| crystal | symmetry | system | method | remark | computed energy gap [eV] | experimental value |
|---|---|---|---|---|---|---|
| Ta₂O₅ (tantalum oxide) | Cmmm | -1.5% isotropic strain within the (010) plane | HSE06@PBE | - | 4.13 | unstrained Ta2O5 (phase not stated): band gap 4.0 eV (approximate) |
| IrHf₂NbO₈ (iridium hafnium niobium oxide) | Cmm2 | - | HSE06@PBE | - | 2.24 | - |
| NbWSe₄ (niobium tungsten selenide) | C2/m | -1% isotropic strain within the (100) plane | vdW-DF2 | - | 0.00 | - |
| wurtzite GaN | P6₃mc | - | PBE0@PBE | - | 3.84 | band gap 3.4 eV (2H) |
| BeLa₂Sb₂Te | P-6m2 | - | LDA (VWN) | - | 0.60 | - |
| ordered Mg₀.₅Zn₀.₅S₀.₇₅Se₀.₂₅ | P1 | ordered P1 structure with 50% unlike-atom pairs | PBEsol | - | 2.11 | - |
| Mo-Hg compound MoHg₆ | Fm-3m | - | WC | - | 0.00 | - |
| BaCaLaAsO6 | F-43m | - | RPBE | - | 3.69 | - |
| Ge₅Si | P3m1 | - | HSE06 | - | 0.91 | - |
| K2PtC2 | P-3m1 | - | HSE06@PBE | - | 1.71 | - |
| La2YAlO6 | P-6m2 | - | PBE | - | 3.45 | - |
| ordered Si₀.₅Ge₀.₅ | Cm | uniaxial [100] strain of +1.5% | HSE06@PBE | doubtful: the step to a band edge, which was taken from another method's bands, may not hold here | 0.80 | Si0.5Ge0.5 (alloy, amorphous): optical gap 1.43 eV (film, hydrogenated a-Si,Ge:H, about 50 at.% Ge, magnetron sputtered, Tauc plot) |
| NaCl-type LiH | - | - | PBE | - | 2.97 | - |
| Mg6As2BiSb | Ama2 | - | PBEsol | - | 0.17 | - |
| Sc7BN8 | Cmmm | - | LDA | - | 0.00 | - |
| K₂MgC₂O₆ | R-3m | - | HSE06 | - | 6.07 | - |
| ZnSiN₂ | P3m1 | +0.75% isotropic strain within the (0001) plane | PBE | - | 0.70 | - |
| B₃PAs₂ | Imm2 | biaxially strained by +2.4% in the (100) plane, cell otherwise fixed | HSE06@PBE | - | 1.68 | - |
| alpha-Zr₂N₂S | - | -1.2% isotropic strain within the (11-20) plane | PBEsol | - | 0.55 | Zr2N2S (P63/mmc): optical gap 2.9 eV (film, nanostructure, 99 nm, ellipsometry) |
| MgCdZn2S4 | P3m1 | +1% biaxial strain in the (0001) plane | r²SCAN | - | 2.19 | - |
| Ir-Ag-Cu compound IrAgCu | P3m1 | fixed CoAgCu cell | r²SCAN | - | 0.00 | - |
| ZrS₂ (zirconium sulfide) | - | 2D slab, uniaxial strain of +2% parallel to the shortest primitive vector | r2SCAN+rVV10 | - | 1.58 | - |
| Si₃Sb₄ | P6₃ | - | PBEsol | - | 0.00 | - |
| Pb₃SnRu₂O₉ (lead tin ruthenium oxide) | P4/mmm | - | HSE03 | - | 0.00 | - |